[PBE] monoclinic Hf₂ZrCN₂ (space group C2/m), C2/m-ordered: mass per unit volume = 11.14 g/cm³, nearest-neighbor distance averaged over all atoms = 2.274 angstrom, a = 5.621 angstrom, lattice parameter b = 9.757 angstrom, unit cell dimension c = 5.625 angstrom, conventional unit cell angle β = 109.3 deg
[SevenNet-l3i5 (machine-learned potential)] monoclinic ruthenium nickel silicide (RuNi₃Si₄) (space group Pm) (remark: without LO-TO splitting): highest phonon wavenumber at q = 0 (without LO–TO splitting) = 403 cm-1
[AM05] hexagonal hafnium nitride (HfN) (space group P6̄m2) (remark: doubtful: it includes the strain energy of another functional's geometry): enthalpy of formation = -1.61 eV/atom [measured: HfN (B1, Fm-3m): formation enthalpy -88.2 kcal/mol (298 K)]
[PBE] SiZrO4 (space group I-4m2) (remark: without LO-TO splitting): highest phonon wavenumber at q = 0 (without LO–TO splitting) = 759 cm-1 [measured: SiZrO4 (zircon, tetragonal, I41/amd): highest zone-centre phonon 1008 cm⁻¹ (Raman spectroscopy)]
[WC] Cd2AsCl (space group R3m), +2.4% biaxial strain in the (0001) plane, other dimensions held: ΔE vs. the undeformed cell = 11.94 meV/atom, avg. in-plane stress (+ = tension) = 2.651 GPa
[HSE06] tetragonal magnesium zinc oxide (MgZn₄O₅) (space group I4̄m2): calculated smallest valence-to-conduction band gap at the same k-point = 2.774 eV [measured: Zn0.8Mg0.2O (alloy, Fm-3m): smallest direct gap 4.73 eV (film, abstract says band gap)]
[PET-OMAD-S (machine-learned potential)] AuCu3-type YIn₃ (space group Pm3̄m): shear modulus (VRH average) = 29.70 GPa, polycrystalline Young's modulus (Hill) = 76.46 GPa, elastic modulus C11 = 92.62 GPa, elastic modulus C12 = 43.48 GPa, elastic modulus C44 = 33.72 GPa, ν_VRH = 0.287
[LDA] monoclinic Pt₂NiZn intermetallic (space group C2/m): average of the 12 shortest interatomic distances from the Zn site = 2.663 angstrom
[PBEsol] zinc telluride (ZnTe), biaxially strained by +2% in the (001) plane (remark: without LO-TO splitting): highest phonon wavenumber at q = 0 (without LO–TO splitting) = 181 cm-1 [measured: unstrained ZnTe (zinc blende, F-43m): highest zone-centre phonon 177 cm⁻¹ (single crystal, 300 K, off-resonance Raman)]
[SevenNet-0 (machine-learned potential)] AlB2-type MgB₂: shear modulus (VRH average) = 72.09 GPa, polycrystalline Young's modulus (Hill) = 185.4 GPa, elastic modulus C11 = 359.0 GPa, elastic modulus C12 = 127.3 GPa, elastic modulus C13 = 50.60 GPa, elastic modulus C33 = 202.2 GPa [measured: shear modulus 115.3 GPa (ceramic, resonant ultrasound spectroscopy), Young's modulus 273.5 GPa (ceramic, resonant ultrasound spectroscopy)]
[PBEsol] indium nitride (InN), +2.4% [0001] uniaxial strain: average volume per atom = 15.6 Å³/atom [measured: unstrained InN (P63mc): volume 15.39 Å³/atom (diffraction)]
[Tersoff (force field)] R8 Ge (space group R-3), -0.75% biaxial strain in the (11-20) plane (remark: doubtful: the reference from which the result counts may be unsound): ΔE vs. the undeformed cell = 21.64 meV/atom
[PBE] rhombohedral cadmium nickel selenide (Cd₄NiSe₅) (space group R3m), at 2 gigapascals: net magnetic moment μ = 0.10 Bohr magnetons per atom
[MS2] orthorhombic lithium niobium oxide (LiNbO₃) (space group Cmcm): calculated bandgap = 3.53 eV [measured: LiNbO3 (R3c): optical gap 3.8 eV (optical absorption)]
[LDA] tetragonal calcium manganese germanide (CaMn₂Ge₂) (space group I4/mmm): average volume per atom = 16.1 Å³/atom [measured: volume 18.92 Å³/atom (diffraction)]
[PW91] cubic ruthenium silicide (RuSi₂) (space group Fm3̄m): electronic density of states at the Fermi level N(EF) = 0.932 states/eV per atom
[LDA] wurtzite CdSe: average volume per atom = 27.3 Å³/atom [measured: volume 28.05 Å³/atom (diffraction)]
[LDA] SbFeO2F2 (space group C2/c), at 6 GPa: maximum local spin moment = 3.821 μB
[PBEsol] Al2NP (space group P3m1), +1.2% biaxial strain in the (10-10) plane: lowest zone-centre optic mode frequency (negative when imaginary) = 142.9 cm-1
[PBE+U] orthorhombic sodium manganese tantalum oxide (Na₃Mn₂TaO₆) (space group Fddd): maximum local spin moment = 4.590 μB
[r2SCAN+rVV10] rhombohedral platinum chromium oxide (PtCrO₂) (space group R3̄m), constrained to the PtCoO₂ lattice: spin polarization near the Fermi level = -10.67 %, maximum local spin moment = 2.808 μB
[PBE+D3(BJ)] 2H-SnS₂: effective mass of electrons = 0.39 m0
[PET-OMat-S (machine-learned potential)] cubic zirconium boride (ZrB₁₂) (space group Fm3̄m): average volume per atom = 7.8 Å³/atom [measured: volume 7.82 Å³/atom (293 K, diffraction)]
[PBE] rhombohedral magnesium zirconium hafnium sulfide (Mg₂ZrHfS₆) (space group R3): hole effective mass mh* harmonically averaged over directions = 0.567 m0